With rev-vdW-DF2, we obtain for a neutral Ga-on-In antisite (site 1 of 4) in In2GaP3 in P3m1 (36-atom cell) a calculated largest spacing between adjacent energy levels near the Fermi level of 0.505 eV and a calculated E_gap (HOMO-LUMO) of 0.505 eV.
With HSE06, we obtain for GeSi15 in Amm2 a calculated largest spacing between adjacent energy levels near the Fermi level of 1.129 eV and a calculated E_gap (HOMO-LUMO) of 1.129 eV.
With PBEsol, we obtain for Ga replacing C (Ga_C) (site 4 of 4) in trigonal C2Si in P3m1 (dopant: Ga, 2.78%) a calculated largest spacing between adjacent energy levels near the Fermi level of 0.264 eV and a calculated E_gap (HOMO-LUMO) of 0.000 eV.
With HSE06+D3(BJ), we obtain for cubic caesium hexafluorosilicate in Fm-3m a calculated largest spacing between adjacent energy levels near the Fermi level of 9.331 eV and a calculated E_gap (HOMO-LUMO) of 9.331 eV.
Calculations on trigonal ordered MoS0.25Se1.75 in P3m1 with rev-vdW-DF2 yield a calculated largest spacing between adjacent energy levels near the Fermi level of 0.641 eV and a calculated E_gap (HOMO-LUMO) of 0.641 eV.
Calculations on C substituting for N (site 2 of 2) in beta-Si3N4 in P63/m (1 in 16) with LDA yield a calculated largest spacing between adjacent energy levels near the Fermi level of 2.969 eV and a calculated E_gap (HOMO-LUMO) of 0.256 eV. When undoped Si3N4 (amorphous) is measured, the band gap is 5.0 eV (stoichiometric).
With PBE, we obtain for F replacing O (F_O) (site 2 of 2) in hexagonal silicon dioxide in P6322 (site fraction 1/24) a calculated largest spacing between adjacent energy levels near the Fermi level of 4.508 eV and a calculated E_gap (HOMO-LUMO) of 0.000 eV. Experimentally, undoped SiO2 (quartz, P3121) has a band gap of 9.0 eV (approximate).
With HSE06@PBE, we obtain for AlSb in F-43m a calculated largest spacing between adjacent energy levels near the Fermi level of 1.781 eV and a calculated E_gap (HOMO-LUMO) of 1.781 eV. Measurements on AlSb (F-43m) find a band gap of 1.6 eV (300 K).
With revPBE+D3(BJ), we obtain for a neutral As vacancy (V_As) (site 4 of 5) in monoclinic Al2Ga5P2As5 in Cm (42-atom host supercell) a calculated largest spacing between adjacent energy levels near the Fermi level of 0.422 eV and a calculated E_gap (HOMO-LUMO) of 0.000 eV.
Calculations on Au replacing Be (Au_Be) in trigonal beryllium dibromide in P3121 (site fraction 1/9) with HSE06@PBE yield a calculated largest spacing between adjacent energy levels near the Fermi level of 3.546 eV, a calculated E_gap (HOMO-LUMO) of 0.923 eV, a total spin magnetic moment of the cell of 1 μB and a maximum local spin moment of 0.310 μB.
With HSEsol, we obtain for Sc substituting for Zr in HfZrO4 in P21 (1 in 4) a calculated largest spacing between adjacent energy levels near the Fermi level of 4.447 eV, a calculated E_gap (HOMO-LUMO) of 0.000 eV, a total spin magnetic moment of the cell of 0.996 μB and a maximum local spin moment of 0.192 μB.
Calculations on trigonal PtCs2C2 in P-3m1 with HSE06 yield a calculated largest spacing between adjacent energy levels near the Fermi level of 1.953 eV and a calculated E_gap (HOMO-LUMO) of 1.953 eV.
Calculations on a neutral In vacancy (V_In) (6-fold site) in trigonal In2Zn3S6 in P3m1 (33-atom host supercell) with r²SCAN+D3(BJ) (remark: doubtful: the moment doesn't fit the electron count, so bands are partly filled on this k-mesh) yield a calculated largest spacing between adjacent energy levels near the Fermi level of 0.724 eV and a calculated E_gap (HOMO-LUMO) of 0.000 eV. When In2Zn3S6 (P3m1) is measured, the optical gap is 2.74 eV (extrapolated as for an indirect gap, at room temperature, by diffuse reflectance, on a powder).
With PBE, we obtain for N replacing O (N_O) (3-fold site) in orthorhombic PbCs2O3 in Cmcm (dopant: N, 16.7%) a calculated largest spacing between adjacent energy levels near the Fermi level of 1.074 eV and a calculated E_gap (HOMO-LUMO) of 0.143 eV.
With HSE03, we obtain for a neutral In vacancy (V_In) (site 2 of 2) in trigonal InScYN3 in P3m1 (36-atom host supercell) (remark: doubtful: the moment doesn't fit the electron count, so bands are partly filled on this k-mesh) a calculated largest spacing between adjacent energy levels near the Fermi level of 1.860 eV, a calculated E_gap (HOMO-LUMO) of 0.000 eV, a total spin magnetic moment of the cell of 2.556 μB and a maximum local spin moment of 0.379 μB.
With HSE06@PBE, we obtain for SnSiGeO6 in P1 a calculated largest spacing between adjacent energy levels near the Fermi level of 4.807 eV and a calculated E_gap (HOMO-LUMO) of 4.807 eV.